Computed values

Calculations on defect chalcopyrite ZnAl2Se4 with hybrid DFT (HSE06) yield a calculated smallest valence-to-conduction band gap at the same k-point of 3.316 eV. In the lab, ZnAl2Se4 (I-4) shows a band gap of 3.52 eV (13 K, optical energy gap). With DFT-PBEsol, we obtain for Tl2SCl6 (Fm-3m) a volume per atom of 24.7 Å³/atom. Calculations on GeTe (P3m1) with rVV10 yield a calculated band gap of 0.00 eV. In experiments on GeTe (R3m), the optical gap is 0.8 eV (crystalline, approximate absorption edge, probably Burstein-shifted above the true gap). Calculations on Sc2CdO4 (R3m) with MACE-MPA-0 (machine-learned potential) yield an arithmetic mean of the Voigt and Reuss shear moduli of 37.56 GPa, an E_VRH of 103.1 GPa, a C11 of 203.6 GPa, a C12 of 126.0 GPa, a C13 of 86.19 GPa and a C33 of 205.9 GPa. Calculations on trigonal Hf4PtS6Se4 (No. 156) with r2SCAN+D3(BJ) yield a reciprocal of the direction-averaged inverse hole effective mass of 1.960 m₀. With hybrid DFT (HSE06), we obtain for trigonal SrBi2S6 (No. 162) a calculated smallest valence-to-conduction band gap at the same k-point of 0.751 eV. With DFT-PBEsol, we obtain for trigonal MgHg5S2Te4 (No. 156) (under 6 GPa pressure) (remark: without LO-TO splitting) a maximum zone-center phonon frequency (no LO-TO splitting) of 397 cm^-1. Calculations on ScZnAlO4 (R3m) with DFT-PBEsol yield a static dielectric constant κ of 13.3. With hybrid DFT (HSE06), we obtain for AgP2 (P21/c) (+2% biaxial strain in the (100) plane) a calculated band gap of 1.38 eV. Calculations on monoclinic AlSCl (No. 11) with r2SCAN+D3(BJ) (remark: without LO-TO splitting) yield a maximum zone-center phonon frequency (no LO-TO splitting) of 598 cm^-1. With PBEsol+DMFT, we obtain for cubic TiW (No. 227) a maximum long-time d-shell magnetic moment in the paramagnetic phase of 0.265 μB, a max. instantaneous d moment of 1.633 μB and a quasiparticle mass enhancement of 1.169. Calculations on K2SrSnS4 (I-42m) (-1.5% biaxial strain in the (001) plane) with DFT-PBEsol yield a volume per atom of 25.4 Å³/atom. With DFT-PBEsol, we obtain for LaRuCoB2 (I-4m2) a C33 of 178.9 GPa, a C44 of 42.64 GPa, a free-carrier plasma energy averaged over all directions of 2.894 eV, an intraband plasma frequency ωp (E ∥ ab) of 2.935 eV, an unscreened plasma frequency along c of 2.812 eV and a ⟨ρλ⟩ (orientational average) of 25.66 10⁻¹⁶ Ω m². With DFT-PBEsol, we obtain for trigonal ScInPbI6 (No. 149) a formation energy of -1.04 eV per atom. With DFT-PBEsol, we obtain for orthorhombic Ti3Ta2NbFe3Ru3 (No. 35) a lowest ω_opt(Γ) (< 0 if imaginary) of 113.1 cm^-1. Calculations on TiPtCu2 (P4/mmm) (on the lattice of HfPtCu2) with AM05+SOC yield a density of states N(E) averaged over approximately EF ± 0.2 eV of 1.345 states/eV per atom, a maximum atom-resolved spin moment of 0.364 μB and a largest magnitude of the atomic orbital moment μL of 0.013 μB.